First-principles data

We ran r²SCAN+U+rVV10 on Cs3CoO3I [P-1] and found that its volume is 28.1 Å³/atom.
When EuO(OH) [R-3m] is calculated with r²SCAN, the volume is 12.4 Å³/atom.
We ran r²SCAN on Pd₂HgIn [P4/mmm, tetragonal] and found that its volume is 17.5 Å³/atom.
When CsFeCl4 (Pnma) is measured, the volume is 32.85 Å³/atom (diffraction). When CsFeCl4 [I41/a] is calculated with GGA-PBE, the volume is 37.0 Å³/atom.
When CsNbCl₆ [R3̄, rhombohedral] is calculated with GGA-PBE, the volume is 35.9 Å³/atom.
We ran r²SCAN on LiPt₂P [Fm3̄m, cubic] and found that its volume is 13.3 Å³/atom.
We ran GGA-PBE on YRhIrSi₂ [P4/nmm, tetragonal] and found that its volume is 16.5 Å³/atom.
When Pb (P63/mmc) is measured, the volume is 29.31 Å³/atom (diffraction). When hcp Pb [P63/mmc] is calculated with r²SCAN, the volume is 30.9 Å³/atom.